DFT results

GGA-PBE gives orthorhombic AlSc4In2N7 in Imm2, orthorhombic a unit-cell edge length a of 3.192 Å, a lattice parameter b of 4.565 Å, a length of lattice vector c of 22.27 Å, a D_calc of 5.470 g cm⁻³ and a nearest-neighbor distance averaged over all atoms of 2.212 Å. r²SCAN gives ScAlN2 in Cm a unit-cell edge length a of 5.853 Å, a lattice parameter b of 10.08 Å, a length of lattice vector c of 4.928 Å, a D_calc of 3.425 g cm⁻³, a nearest-neighbor distance averaged over all atoms of 1.936 Å and a lattice angle β of the conventional cell of 90.04 deg. Experiment gives Mn5C2 (C2/c) a = 11.672, b = 4.586, c = 5.097 Å (298 K, neutron powder diffraction, on the paper's own axes). Experiment gives unstrained Mn5C2 (C2/c) a density of 7.36 g/cm³ (X-ray). GGA-PBEsol gives monoclinic Mn5C2 in C2/c, monoclinic (-1.5% biaxial strain in the (001) plane) a unit-cell edge length a of 11.27 Å, a lattice parameter b of 4.370 Å, a length of lattice vector c of 4.946 Å, a D_calc of 8.211 g cm⁻³, a nearest-neighbor distance averaged over all atoms of 1.948 Å and a shortest C–X distance (X in the first shell) of 1.939 Å. GGA-PBE gives trigonal TiAl4C4 in P-3m1, trigonal (+3% uniaxial strain along [1-100]) a unit-cell edge length a of 3.360 Å, a length of lattice vector c of 21.51 Å, a D_calc of 3.285 g cm⁻³, a nearest-neighbor distance averaged over all atoms of 2.021 Å, a shortest Al–X distance (X in the first shell) of 1.930 Å and a distance from aluminum to the furthest atom in its first coordination sphere of 2.224 Å. PBE+U gives trigonal Au2V6NaO12 in P-3, trigonal a unit-cell edge length a of 9.433 Å and a length of lattice vector c of 3.089 Å. GGA-PBEsol predicts that monoclinic ordered Mg0.5Zn0.5O in Cm, monoclinic (at 12 GPa) has a unit-cell edge length a of 11.25 Å, a lattice parameter b of 3.218 Å, a length of lattice vector c of 5.499 Å, a D_calc of 4.628 g cm⁻³, a nearest-neighbor distance averaged over all atoms of 1.915 Å and a shortest Zn–X distance (X in the first shell) of 1.910 Å. r²SCAN predicts that monoclinic Ga3ScO6 in Cm, monoclinic has a unit-cell edge length a of 11.17 Å, a lattice parameter b of 3.056 Å, a length of lattice vector c of 6.478 Å, a D_calc of 5.465 g cm⁻³, a nearest-neighbor distance averaged over all atoms of 1.922 Å and a lattice angle β of the conventional cell of 105.8 deg. rVV10 gives trigonal GeBi3SbTe7 in P3m1, trigonal a unit-cell edge length a of 4.438 Å, a length of lattice vector c of 24.17 Å, a D_calc of 6.906 g cm⁻³ and a nearest-neighbor distance averaged over all atoms of 3.110 Å.